PET-OMAD-S (machine-learned potential) predicts that RuCu [Cmmm, no. 65] has a formation energy from the elements of 0.40 eV/atom.
r²SCAN gives AgCoAl [I4mm, no. 107] a cell volume per atom of 13.6 Å3/atom.
GGA-PBE gives La5Pb3 [P63/mcm, no. 193] (-1.2% biaxial strain in the (0001) plane) a cell volume per atom of 35.1 Å3/atom.
GGA-PBE predicts that HfZrNbN3 [I4mm, no. 107] has a formation energy from the elements of -1.52 eV/atom.
GW (G0W0 from PBE) gives cubic perovskite CsMgF3 a theoretical direct band gap of 10.58 eV.
LDA gives Cs2PbSnBr6 [Fm-3m] (+1.6% uniaxial strain along [001], other dimensions held) a conduction-band effective mass of 0.12 m₀.
rev-vdW-DF2 predicts that MoSSe [P-3m1, no. 164] has a cell volume per atom of 18.9 Å3/atom.
GGA-PBE gives WTiO4 [I-4m2, no. 119] (+1% biaxial strain in the (001) plane) (remark: without LO-TO splitting) a maximum zone-center phonon frequency (no LO-TO splitting) of 562 cm-1.
SevenNet-0 (machine-learned potential) predicts that Pb2F3Cl [R3m, no. 160] has a c44 of 10.09 GPa, a polycrystalline Poisson's ratio ν (Hill average) of 0.335, a longitudinal sound velocity v_l (polycrystalline) of 2.863 km/s, a transverse sound velocity v_t of the polycrystalline aggregate of 1.428 km/s and a θ_D from the mean sound velocity of 170.9 K.
r²SCAN predicts that AlBN2 [R3m] (+2% biaxial strain in the (0001) plane) has a strain-induced change in total energy of 11.16 meV atom⁻¹ and an avg. in-plane stress (+ = tension) of 11.01 GPa.
HSE06@PBE gives Zr2N2O [I4/mmm, no. 139] a theoretical E_g of 2.87 eV.
GGA-PBEsol predicts that Na2SnPbI6 [P4/mmm] (at 6 GPa) has a volume strain ε_V of -19.21 %.
LDA predicts that MnBi2P2I2 [R-3m] (-1.5% biaxial strain in the (0001) plane) has a max. atomic spin moment m_s of 3.910 μB, a strain-induced change in total energy of 3.323 meV atom⁻¹ and an avg. in-plane stress (+ = tension) of -1.354 GPa.
PBE+U predicts that GdNiSn [Pnma, no. 62] has a magnetization M of 0.00 μB/atom.
GGA-PBEsol gives Ba2SbTaO6 [R-3, no. 148] a softest optical mode frequency at q = 0 (negative if unstable) of -29.97 cm-1, an orientationally averaged electronic relative permittivity ε_r,∞ of 6.230 and a n_∞ (orientational average) of 2.496.
PET-MAD-S 1.6 (machine-learned potential) gives In3Ag5S4 [Cm, no. 8] (at 1 GPa) (remark: doubtful: it relaxed to a cell whose proportions differ from the given one's by over 8%) a cell volume per atom of 25.0 Å3/atom.
PBE+U gives Mn2FeVO6 [P-1, no. 2] a formation energy from the elements of -2.02 eV/atom.
GGA-PBEsol gives GeBiGaS4 [I-4m2, no. 119] (at 1.5 GPa) a cell volume per atom of 21.3 Å3/atom.
rev-vdW-DF2 gives a two-dimensional structure of SnGeTe2 a theoretical direct band gap of 0.758 eV.
LDA gives corundum-type V2O3 (remark: doubtful) an electronic density of states near the Fermi level (within about 0.2 eV) of 0.398 states/eV per atom and a spin polarisation in the vicinity of the Fermi level of 19.62 %.
GGA-PBE gives In2Ga2PSbAs2 [C2, no. 5] (+0.5% uniaxial strain along [010]) a lattice parameter a of 13.30 Å, a b of 6.071 Å, a unit cell dimension c of 6.031 Å, a ρ of 5.115 g/cm^3, a mean nearest-neighbour distance of 2.513 Å and a shortest bond length from P to its first coordination sphere of 2.409 Å.
rigid-ion Morse (force field) gives NiAs-type BaO [P63/mmc, no. 194] (-2.4% uniaxial strain along [1-100], other dimensions held) a strain-induced change in total energy of 2.913 meV atom⁻¹ and a uniaxial stress σ (positive in tension) of -1.867 GPa.
PET-OMat-S (machine-learned potential) predicts that ZrCr2N3 [P-3m1, no. 164] has a formation energy from the elements of -0.85 eV/atom.
PBE+D3(BJ) predicts that rock-salt NaH (-2.4% uniaxial strain along [001]) has a conduction-band effective mass of 0.47 m₀.
MACE-MPA-0 (machine-learned potential) gives GaP [P63mc, no. 186] (on the lattice of GaAs) a softest optical mode frequency at q = 0 (negative if unstable) of 82.41 cm-1.
GGA-PBEsol gives Cd2Co3O5 [I-4m2] (remark: doubtful) a spin polarisation in the vicinity of the Fermi level of -50.06 %.
LDA gives InGa2AsSb2 [P3m1, no. 156] (+2.25% shear strain between [0001] and [1-100]) an electronic density of states near the Fermi level (within about 0.2 eV) of 0.077 states/eV per atom, a strain-induced change in total energy of 1.197 meV atom⁻¹ and a shear stress component of 0.611 GPa.
As measured, YFe5 (P6/mmm) has a volume of 13.90 Å³/atom (diffraction). GGA-PBEsol gives YFe5 [P6/mmm, no. 191] a cell volume per atom of 13.5 Å3/atom.
GFN1-xTB (tight binding) gives a sheet of MoSe2 (+2.4% uniaxial strain in its plane, at right angles to a shortest lattice vector, other dimensions held) a theoretical direct band gap of 1.175 eV.
rSCAN predicts that TiSO5 [Pnma] has a theoretical E_g of 2.56 eV.
GGA-PBEsol gives Mg2CdHg3O6 [R3, no. 146] (+2% biaxial strain in the (0001) plane, other dimensions held) a strain-induced change in total energy of 6.726 meV atom⁻¹ and an avg. in-plane stress (+ = tension) of 3.442 GPa.
GGA-PBEsol gives GeSiO4 [P63, no. 173] (at 12 GPa) a cell volume per atom of 13.8 Å3/atom.